Benchmark for chalcopyrite LiInTe2 (I-42d)

Melting point
- calculated, DFT-r2SCAN: 980.4 K
- expt.: 935 K (tetragonal)

Density
- calculated, r2SCAN+rVV10: 4.79 g/cm³
- calculated, DFT-r2SCAN: 4.69 g/cm³
- calculated, DFT-PBE: 4.593 g/cm³
- calculated, DFT-HSE06: 4.72 g/cm³
- calculated, rev-vdW-DF2: 4.67 g/cm³
- calculated, DFT-PBEsol: 4.826 g/cm³
- calculated, HSEsol: 4.83 g/cm³
- expt.: 4.87 g/cm³ (tetragonal)

Static dielectric constant
- calculated, DFT-PBEsol: 10.03
- calculated, r2SCAN+D3(BJ): 9.027
- calculated, DFT-r2SCAN: 9.08
- calculated, r2SCAN+rVV10: 9.1
- calculated, r2SCAN and r2SCAN+rVV10: 9.04
- expt.: 7.9 (tetragonal)

Band gap
- calculated, mBJ: 2.17 eV
- calculated, evGW0: 2.81 eV
- calculated, GW (G0W0 from r2SCAN): 2.74 eV
- calculated, HSE06 with spin-orbit coupling, on the r2SCAN+rVV10 structure: 2.02 eV
- calculated, HSE06, on the r2SCAN+rVV10 structure: 2.28 eV
- calculated, r2SCAN+D3(BJ): 1.97 eV
- calculated, r2SCAN+rVV10: 1.93 eV
- calculated, G0W0 from r2SCAN, plus r2SCAN's shift by spin-orbit coupling, on the r2SCAN+rVV10 structure: 2.49 eV
- calculated, DFT-r2SCAN: 1.91 eV
- calculated, PBE0: 2.93 eV
- calculated, DFT (LDA): 1.48 eV
- calculated, DFT-HSE06: 2.29 eV
- calculated, PBEsol with ACBN0's U's, on the r2SCAN+rVV10 structure: 2.27 eV
- calculated, DFT-PBE: 1.39 eV
- expt.: 1.5 eV (tetragonal, direct)
- expt.: 1.46 eV (chalcopyrite)

Lattice constant c
- calculated, DFT-PBEsol: 12.59 Å
- calculated, vdW-DF3-opt2: 12.7 Å
- calculated, SCAN: 12.66 Å
- calculated, r2SCAN+rVV10: 12.6 Å
- calculated, rev-vdW-DF2: 12.72 Å
- calculated, DFT-PBE: 12.8 Å
- calculated, r2SCAN+D3: 12.6 Å
- calculated, DFT (LDA): 12.44 Å
- calculated, vdW-DF2: 13.18 Å
- calculated, PBE0: 12.64 Å
- calculated, HSEsol: 12.52 Å
- calculated, DFT-r2SCAN: 12.67 Å
- calculated, DFT-HSE06: 12.65 Å
- calculated, BLYP: 13.09 Å
- expt.: 12.46 Å
- expt.: 12.486 Å (tetragonal)

Lattice constant a
- calculated, DFT (LDA): 6.323 Å
- calculated, DFT-r2SCAN: 6.492 Å
- calculated, DFT-HSE06: 6.469 Å
- calculated, DFT-PBEsol: 6.419 Å
- calculated, HSEsol: 6.407 Å
- calculated, r2SCAN+D3: 6.431 Å
- calculated, vdW-DF3-opt2: 6.467 Å
- calculated, DFT-PBE: 6.525 Å
- calculated, BEEF-vdW: 6.572 Å
- calculated, B3LYP: 6.574 Å
- calculated, vdW-DF-cx: 6.486 Å
- calculated, rVV10: 6.514 Å
- calculated, MS2: 6.473 Å
- calculated, PBE0: 6.473 Å
- expt.: 6.398 Å (chalcopyrite)